Computed values

In experiments on CoAs (Pnma), the formation enthalpy is -40.6 kJ/mol (298.15 K). r²SCAN+rVV10 gives NiAs-type CoAs an energy of formation of -0.19 eV per atom. r²SCAN gives LaPdH3 in Pm-3m an energy of formation of -0.56 eV per atom. r²SCAN+rVV10 gives LiBeP in R-3m an energy of formation of -0.62 eV per atom. HSE06+D3 gives tetragonal CsPb2Br5 an energy of formation of -1.28 eV per atom. r²SCAN+rVV10 gives tetragonal LiYO2 in I41/amd an energy of formation of -3.19 eV per atom. Experiment gives GaN (P63mc) a formation enthalpy of -100 kJ/mol. HSE predicts that rock-salt GaN in Fm-3m has an energy of formation of -0.08 eV per atom. r²SCAN predicts that TeSeO4 in Ima2 has an energy of formation of -0.90 eV per atom. r²SCAN+rVV10 gives KTlO in R3m an energy of formation of -1.09 eV per atom. r²SCAN predicts that Ta9O21(PO4) in I-4 has an energy of formation of -3.04 eV per atom. r²SCAN gives InAlTe3 in Cc an energy of formation of -0.50 eV per atom. r²SCAN gives CaAu in Cmcm an energy of formation of -0.85 eV per atom. r²SCAN gives AgAuF4 in C2/m an energy of formation of -1.27 eV per atom. r²SCAN gives Hg2GeF6 in P-1 an energy of formation of -2.10 eV per atom. In experiments on AlPO4 (phase not stated), the formation enthalpy is -1733.8 kJ/mol (single crystal, 298 K). HSE gives AlPO4 in Cmmm an energy of formation of -2.43 eV per atom. r²SCAN+rVV10 gives Li2MgSnSe4 in Pmn21 an energy of formation of -1.09 eV per atom. r²SCAN gives GeAs2Te4 in I4/mmm an energy of formation of 0.13 eV per atom.